Lu2Ni3Si (space group P6_3/mmc) / DFT (PBE) / volume: 15.1 Å³/atom
ZnNi2Co2O5 (space group R-3m) / r²SCAN+U / volume: 9.5 Å³/atom
Ta3SiTe6 (space group Pc) / r²SCAN+rVV10 / volume: 26.2 Å³/atom
LuNiGa2 (space group Cmcm) / r2SCAN meta-GGA / volume: 16.2 Å³/atom
ScCuGe (space group P6_3mc) / r2SCAN meta-GGA / volume: 16.3 Å³/atom
YPdZn2 (space group Cmcm) / r2SCAN meta-GGA / volume: 18.1 Å³/atom
RbNaBe2F6 (space group P2_1) / DFT (PBEsol) / volume: 15.1 Å³/atom
CsRuBr6 (space group R-3m) / r²SCAN+rVV10 / volume: 34.6 Å³/atom
Hf2TiVMo2 (space group P222_1) / DFT (PBE) / volume: 17.7 Å³/atom
Ho6IrAu2 (space group P-62m) / r2SCAN meta-GGA / volume: 25.0 Å³/atom
SiH3(OH) (space group Cc) / r²SCAN+D4 / volume: 11.0 Å³/atom
CoCrO4 (space group I41md) / r2SCAN meta-GGA / volume: 8.9 Å³/atom; vs observed: CoCrO4 (Cmcm): volume 11.92 Å³/atom (diffraction)
CsHoZnSe3 (space group Cmcm) / r²SCAN+rVV10 / volume: 29.3 Å³/atom; vs observed: volume 29.64 Å³/atom (153 K, diffraction)
Er2RhPt (space group P4/mmm) / DFT (PBE) / volume: 20.2 Å³/atom
CrSbSe (space group P2_13) / DFT (PBE) / volume: 21.8 Å³/atom
B2SeS (space group R3m) / r²SCAN+rVV10 / volume: 15.0 Å³/atom
Tm2NiAs2 (space group P6_3/mmc) / DFT (PBE) / volume: 20.0 Å³/atom; vs observed: volume 19.85 Å³/atom (diffraction)
Na4BeO3 (space group Imm2) / HSE06 hybrid DFT / volume: 12.3 Å³/atom
NiMnVO5 (space group C2/c) / r²SCAN+U / volume: 11.8 Å³/atom
K2MnVCl6 (space group P2_1/c) / DFT (PBE) / volume: 24.5 Å³/atom
LaIr3Si2 (space group P6/mmm) / r2SCAN meta-GGA / volume: 16.8 Å³/atom
GdB6 (space group Pm-3m) / r2SCAN meta-GGA / volume: 9.8 Å³/atom; vs observed: volume 9.93 Å³/atom (diffraction)
Ti3Co5Ga3 (space group P3m1) / DFT (PBE) / volume: 13.1 Å³/atom
YTi3(BO3)4 (space group R32) / r2SCAN meta-GGA / volume: 10.3 Å³/atom
silver chromium diselenide (space group Fd-3m) / r2SCAN meta-GGA / volume: 19.8 Å³/atom; vs observed: AgCrSe2 (R3m): volume 20.66 Å³/atom (4 K, diffraction)
RbLuCl4 (space group Pbcn) / r²SCAN+rVV10 / volume: 33.8 Å³/atom
TaNbMoSe6 (space group P1) / r²SCAN+rVV10 / volume: 21.5 Å³/atom
Ba3Ni3ReO12 (space group Cm) / r²SCAN+U / volume: 13.2 Å³/atom
Ge2H2O3 (space group Fd-3m) / r²SCAN+rVV10 / volume: 11.9 Å³/atom
Ca2Ir2Al (space group C2/c) / r2SCAN meta-GGA / volume: 20.8 Å³/atom
BaAlSn (space group P-6m2) / r²SCAN+rVV10 / volume: 32.1 Å³/atom
PtIrF8 (space group P-1) / r2SCAN meta-GGA / volume: 12.6 Å³/atom